Computed values

| Compound | Space group | Case | Theory | Result | experimental value |
|---|---|---|---|---|---|
| Ba3CoGe5O14 | P321, trigonal | - | PBE+U | volume per atom 15 Å^3/atom | - |
| Ca2MgH4P2O10 | P-1 | -2% biaxial strain in the (001) plane | GGA-PBEsol | lattice parameter along the a axis 5.333 Å; b-axis lattice constant 5.590 Å; c-axis lattice parameter 6.837 Å; density ρ 3.064 g cm⁻³; mean nearest-neighbor separation 1.477 Å; minimum distance from Ca to its nearest neighbors 2.332 Å | Ca2MgH4P2O10 (P-1): a = 5.734, b = 6.78, c = 5.441 Å (single crystal, single-crystal diffractometry, on the paper's own axes); unstrained Ca2MgH4P2O10 (collinsite, P-1): density = 2.99 g/cm³ (single crystal, measured specific gravity, may contain some Fe) |
| AgCo | R-3m, rhombohedral | - | GGA-PBEsol | formation enthalpy 0.5 eV atom⁻¹ | - |
| ReW3Se4Te4 | P3m1, trigonal | - | r²SCAN+rVV10 | density ρ 9.352 g cm⁻³; mean nearest-neighbor separation 2.596 Å; lattice parameter along the a axis 3.428 Å; c-axis lattice parameter 27.29 Å; mean distance d_avg of the 6 nearest atoms from the Re site 2.604 Å | - |